At the r²SCAN+rVV10 level, the thallium barium iodide TlBa5I4 (space group I4/m) shows a mean Bader basin volume (Tl) of 64.4 Å³, a mean Bader basin volume (Ba) of 32.3 Å³ and a mean Bader basin volume (I) of 52.5 Å³. At the r²SCAN level, intermetallic BaCaAuZn (space group Amm2) shows a shear modulus of 11.3 GPa, a Young's modulus of 30.2 GPa, a Poisson ratio of 0.33, a density of 5.97 g/cm³, a hydrostatic bulk modulus of 29.0 GPa and a universal anisotropy index of 1.2. At the r²SCAN level, intermetallic MgCuAl2 (space group Cmcm) shows a resistivity times mean free path along worst axis of 16.1 ×10⁻¹⁶ Ω m². At the r²SCAN+U level, the thallium niobium vanadium chloride TlNb3VCl11 (space group Pnma) shows a volume of 24.1 Å³/atom. As measured, it has a volume of 23.12 Å³/atom (293 K, diffraction).